Simulation summary

half-Heusler LiMgSb in No. 216 was studied in PBE, where its theoretical least direct gap equals 1.69 eV. Within r²SCAN, CuBS2 in Pna21 is found to have a density of 4.07 g/cm³, an energy above competing phases of -12 meV/atom and a cohesive energy of 4.44 eV/atom. Within DD-RSH-CAM with spin-orbit coupling, Rb2Sn2O3 in No. 166 is found to have a theoretical band gap of 2.15 eV. K2TaO3(OH) in No. 8 was studied in HSE06, where its theoretical least direct gap equals 4.64 eV. Within r²SCAN+U, MnTi3O6 in No. 15 is found to have a volume of 11.1 Å³/atom. Within r²SCAN+rVV10, β-copper mercury iodide in No. 121 is found to have a volume of 32.1 Å³/atom. When it is measured, the volume is 32.45 Å³/atom (diffraction). Within r²SCAN+rVV10, Na3PS4 in I-43m is found to have a net magnetic moment of 0.00 μB/atom. EuPdBi in No. 186 was studied in r²SCAN, where its largest atomic moment equals 6.74 μB, its magnetisation equals 0.00 T, its size of the spin polarisation at Fermi level equals 0.0 % and its lead of parallel spins over the best other order equals -20 meV per magnetic atom. Al3PSe3 in Amm2 was studied in r²SCAN, where its net magnetic moment equals 0.00 μB/atom. Within HSE06, AuS2I in No. 58 is found to have a theoretical band gap of 0.78 eV. NaVBr3 in No. 155 was studied in r²SCAN+rVV10, where its largest atomic moment equals 2.57 μB, its magnetisation equals 0.00 T and its lead of parallel spins over the best other order equals -60 meV per magnetic atom. PdVF6 in No. 2 was studied in r²SCAN+U, where its volume equals 12.9 Å³/atom.